| Compound | Symmetry | System | Functional | Remark | Result | experiment |
|---|---|---|---|---|---|---|
| AlO(NO<sub>3</sub>) | I-4 | - | HSE06 | - | calculated minimum direct energy gap 5.80 eV | - |
| RbMgNbO<sub>4</sub> | Pna2<sub>1</sub> | - | r²SCAN | - | calculated energy band gap 4.9 eV | - |
| delafossite CuRhO<sub>2</sub> | - | - | r2SCAN+rVV10 | - | B<sub>0</sub> 189 GPa | - |
| ZrTiVMn<sub>3</sub> | P6<sub>3</sub>mc | - | GGA-PBEsol | - | D<sub>calc</sub> 7.27 g/cm^3; E<sub>hull</sub> (compound itself excluded from the hull) 35 meV per atom; density of states at the Fermi energy 1.22 per eV per atom | - |
| MnIn<sub>2</sub>AlO<sub>6</sub> | P-6m2 | - | r²SCAN | - | B<sub>0</sub> 200 GPa | - |
| ScTi<sub>9</sub>Te<sub>12</sub> | C2/m | - | GGA-PBEsol | - | D<sub>calc</sub> 6.61 g/cm^3; E<sub>hull</sub> (compound itself excluded from the hull) 66 meV per atom; density of states at the Fermi energy 0.64 per eV per atom | - |
| ordered Mg<sub>0.5</sub>Zn<sub>0.5</sub>S | P2<sub>1</sub>/c | - | r2SCAN+rVV10 | - | net magnetic moment μ 0.0 μB/atom | - |
| Mg<sub>2</sub>V<sub>3</sub>S<sub>5</sub> | P-6m2 | - | HSE06 | - | calculated energy band gap 2.7 eV | - |
| HgGa2S2 | P-3m1 | - | r2SCAN+rVV10 | - | volume 21 Å^3/atom | - |
| (110)-oriented TaMn surface | Pm-3m | no spin | r²SCAN | - | surface energy 3.3 J m-2 | - |
| Sb<sub>4</sub>As<sub>2</sub>Te<sub>3</sub> | P-3m1 | - | HSE06 with spin-orbit coupling | - | HSE06 band gap including spin–orbit coupling 0.00 eV; E<sub>inv</sub> (HSE06, negative for inverted bands) -0.89 eV | - |
| InMoO<sub>3</sub> | P2<sub>1</sub>/c | - | r²SCAN | - | formation energy per atom -1.8 eV per atom | - |
| TiMnH | Pmma | - | r²SCAN | - | volume 10 Å^3/atom | - |
| (10-11)-oriented Nb<sub>2</sub>W<sub>6</sub>Mn surface | P-3m1 | - | r²SCAN | - | work function φ 3.8 eV | - |
| YScAl<sub>2</sub>O<sub>6</sub> | Pmn2<sub>1</sub> | - | r2SCAN, Reuss's bound at 300 K | - | r2SCAN Reuss-averaged bulk modulus at 300 K 209.5 GPa | - |
| Sn7Ge3 | C2/m | - | r²SCAN | - | D<sub>calc</sub> 5.55 g/cm^3; E<sub>hull</sub> (compound itself excluded from the hull) 34 meV per atom; atomisation energy per atom 3.41 eV per atom; density of states at the Fermi energy 0.02 per eV per atom | - |
| Cu<sub>5</sub>FeIn<sub>6</sub>O<sub>13</sub> | P-6m2 | - | r2SCAN+U | - | calculated energy band gap 1.0 eV | - |
| Ir<sub>3</sub>Cu<sub>5</sub> | P4/mmm | - | r²SCAN | - | net magnetic moment μ 0.0 μB/atom | - |
| Cu4Bi2O | P1 | - | r2SCAN+rVV10 | - | D<sub>calc</sub> 9.42 g/cm^3; E<sub>hull</sub> (compound itself excluded from the hull) 54 meV per atom; atomisation energy per atom 3.76 eV per atom; density of states at the Fermi energy 0.22 per eV per atom | - |
| Ca<sub>3</sub>ScAlSb<sub>4</sub> | C2 | - | r²SCAN | - | volume 31 Å^3/atom | - |
| (221)-oriented LuFe<sub>4</sub>As<sub>2</sub> surface | P4<sub>2</sub>/mnm | - | r²SCAN | - | surface energy 1.3 J m-2 | - |
| Ti<sub>2</sub>CO<sub>2</sub> | Pmmn | - | r2SCAN+rVV10 | - | volume 11 Å^3/atom | - |
| Nb<sub>6</sub>Sb<sub>2</sub>H | P-4m2 | - | r²SCAN | - | D<sub>calc</sub> 8.88 g/cm^3; atomisation energy per atom 5.46 eV per atom; density of states at the Fermi energy 0.364 per eV per atom | - |
| ScSiBi4 | C2/m | - | r2SCAN+rVV10 | - | volume 29 Å^3/atom | - |
| Ni2SiO4 | Imma | - | r2SCAN+U | the magnetic order is undecided | maximum local magnetic moment 1.71 μB; saturation magnetisation μ_0M_s 0.00 T; energy advantage of parallel spin alignment over the best alternative arrangement -17.8 meV per magnetic atom | Ni2SiO4 (Pnma): ordered moment = 2.08 μB (for Ni, 2 K, neutron powder diffraction) |
| (103)-oriented Mn<sub>2</sub>Pt<sub>2</sub>Al surface | I4/mmm | - | r²SCAN | - | surface energy 1.6 J m-2 | - |
| CaZr2S3 | P63/mmc | - | r²SCAN | - | volume 19 Å^3/atom | - |
| ScMoN3 | C2/m | - | r²SCAN | - | D<sub>calc</sub> 4.73 g/cm^3; atomisation energy per atom 5.83 eV per atom | - |
| Pt<sub>4</sub>O<sub>5</sub> | P4<sub>2</sub>/m | - | r²SCAN | - | D<sub>calc</sub> 12.63 g/cm^3; atomisation energy per atom 4.62 eV per atom; density of states at the Fermi energy 0.433 per eV per atom | - |
| Co<sub>2</sub>GaF<sub>7</sub> | C2/c | - | r2SCAN+U | - | formation energy per atom -2.6 eV per atom | - |
| AsSe2 | P21 | scheme: MBD, parts: chains | HSE06 without dispersion (on r2SCAN+rVV10's structures) | - | HSE06 chain binding energy without vdW correction 42 meV/Å | - |
| Mn<sub>2</sub>FeBe | Imm2 | - | r²SCAN | - | B<sub>0</sub> 102 GPa | - |